DFT results

rock-salt strontium oxide [Fm-3m, No. 225], at 10 GPa / PBE+D3 (remark: doubtful; without LO-TO splitting) / ω_max(Γ): 257 1/cm; vs measured: SrO (Fm-3m) at ambient pressure: highest zone-centre phonon = 224.2 cm⁻¹ (TO mode)
CsRbSnCl6 [F-43m, No. 216] / DFT-PBE / lowest q = 0 optical phonon frequency ν_opt (minus sign if imaginary): 25.05 1/cm / mean electronic dielectric constant ε∞: 2.713 / long-wavelength index of refraction (isotropic average): 1.647 / signed birefringence (nε − nω): 0.000
Ge6SiC5 [Cm, No. 8], at 4 GPa / DFT (r2SCAN) / distance from carbon to the furthest atom in its first coordination sphere: 2.184 Å / volumetric strain: -2.923 %
ZrV3N4 [Pm-3m, No. 221] / MACE-MPA-0 (machine-learned potential) / bulk modulus B: 237 GPa
Sr3Si2P4 [C2/c], on the lattice of Sr3Si2As4 / DFT (r2SCAN) / CBM effective mass: 0.44 m0
PtNi4Cu5 [P4/mmm, No. 123] / DFT-PBEsol / magnetic moment: 0.1 μB per atom
Nb3Ta3PtAl [R3, No. 146], +2.25% biaxial strain in the (0001) plane, other dimensions held / DFT (r2SCAN) / mean density of states in a window of roughly ±0.2 eV centred on EF: 1.221 states/eV per atom / strain-induced change in total energy: 22.98 meV/atom / half-trace of the in-plane stress tensor (compression negative): 9.259 GPa
KEuPt2As2 [P-3m1, No. 164] / DFT-PBEsol / average volume per atom: 24 Å³/atom
ordered Ta1.5Nb0.5O5 [Cm, No. 8], +0.75% biaxial strain in the (100) plane / DFT-PBEsol / distance from niobium to the furthest atom in its first coordination sphere: 2.251 Å / lattice strain perpendicular to the (100) planes: -0.675 %
NbWO4 [P2_1/c, No. 14], +4.5% shear strain between [010] and [001] / DFT-PBE / mean density of states in a window of roughly ±0.4 eV centred on EF: 0.924 states/eV per atom / strain-induced change in total energy: 3.247 meV/atom / shearing stress (τ): 2.224 GPa
hexagonal tungsten carbide / PET-OMAD-S (machine-learned potential) / enthalpy of formation: -0.2 eV atom⁻¹; vs measured: formation enthalpy = -9.1 kcal/mol, or -0.197 eV/atom (hexagonal)
MgAl2S4, sheet / HSE06@PBE / conduction band minimum below the vacuum level: 2.8 eV
MgSnO2 [Pm, No. 6], at 7.5 GPa / HSE06@PBE / theoretical direct band gap: 1.914 eV
TaVN2 [Pmm2, No. 25], -3% uniaxial strain along [100] / revPBE / mean density of states in a window of roughly ±0.2 eV centred on EF: 0.116 states/eV per atom / strain-induced change in total energy: 22.97 meV/atom / longitudinal stress in uniaxial tension (+) or compression (−): -24.75 GPa
hcp Co [P63/mmc], +0.8% biaxial strain in the (0001) plane / DFT-PBE / mean density of states in a window of roughly ±0.2 eV centred on EF: 0.883 states/eV per atom / Fermi velocity averaged over the Fermi surface: 3.322 10⁵ m/s / spin polarization around the Fermi energy: -64.63 % / highest spin moment of any atom: 1.673 μ_B / strain-induced change in total energy: 2.163 meV/atom / half-trace of the in-plane stress tensor (compression negative): 3.555 GPa; vs measured: unstrained Co (P63/mmc): ordered moment = 1.71 μB (powder, for Co)
ordered Sn0.5Ge0.5O2 [I4_1md, No. 109] / SevenNet-0 (machine-learned potential) / enthalpy of formation: -1.6 eV atom⁻¹
Heusler TiFe2Sn, -0.5% biaxial strain in the (001) plane / DFT-PBEsol (remark: doubtful) / mean density of states in a window of roughly ±0.2 eV centred on EF: 0.137 states/eV per atom
trigonal Ge2Bi2Te5, -1% biaxial strain in the (0001) plane / HSE06@PBE / theoretical energy gap: 1.0 eV
KLiTa2O6 [R3, No. 146] / DFT (LDA) (remark: doubtful: it includes the strain energy of another functional's geometry) / enthalpy of formation: -3.0 eV atom⁻¹
Pt10GaAlP2 [Pmmm, No. 47] / DFT-PBEsol / unit cell dimension a: 3.898 Å / b-axis length: 6.822 Å / unit cell dimension c: 7.802 Å / ρ_calc: 16.89 g/cm^3 / mean NN distance: 2.516 Å / shortest bond length from P to its first coordination sphere: 2.424 Å
ordered MoS1.5Se0.5 [Cm, No. 8] / HSE06@PBE / theoretical energy gap: 1.2 eV; vs measured: MoS1.5Se0.5 (alloy, P63/mmc): optical gap = 1.79 eV (1 layer, photoluminescence)
Au2P3 [C2/m, No. 12], +1.5% uniaxial strain along [001] / DFT-PBEsol / theoretical energy gap: 0.0 eV
In6AlP5As2 [I4mm, No. 107] / DFT (r2SCAN) / enthalpy of formation: -0.1 eV atom⁻¹
Zn2GaAl3O8 [Cm] / MACE-MPA-0 (machine-learned potential) / enthalpy of formation: -2.4 eV atom⁻¹